STa9 [Amm2, orthorhombic]
functional: r2SCAN+D4
density: 15.77 g/cm3
energy relative to competing phases: 52 meV atom⁻¹
DOS at the Fermi level: 0.97 per eV per atom

AlO3Rb3(0 1 0) surface [C2/m, monoclinic]
functional: r²SCAN
surface energy: 0.5 J m⁻²

BiNa2Te4Y [P2/m, monoclinic], interstitial H atom
functional: r2SCAN+rVV10
single-atom hydrogen binding energy in the host: -1.62 eV
change in cell volume induced by one extra hydrogen atom: 1.0 Å3
change in total magnetic moment of the cell on adding one H atom: 0.97 μB

HfNbO4 [P21/c, monoclinic]
functional: r²SCAN
mean atomic volume: 12 Å³ per atom

Pb4MgSe5 [C2/m]
functional: HSE
theoretical smallest direct gap: 1.26 eV
theoretical band gap with SOC: 0.51 eV

AlNTa3 [Cmcm, orthorhombic]
functional: r²SCAN
G: 105 GPa
elastic modulus: 274 GPa

Ba4O9Ta2 [P63/m, hexagonal]
functional: r²SCAN
mean atomic volume: 18 Å³ per atom
expt.: volume = 17.83 Å³/atom (diffraction)

O7PbSm2Zr(1 0 1) surface [P-4m2, tetragonal]
functional: r²SCAN
surface energy: 1.0 J m⁻²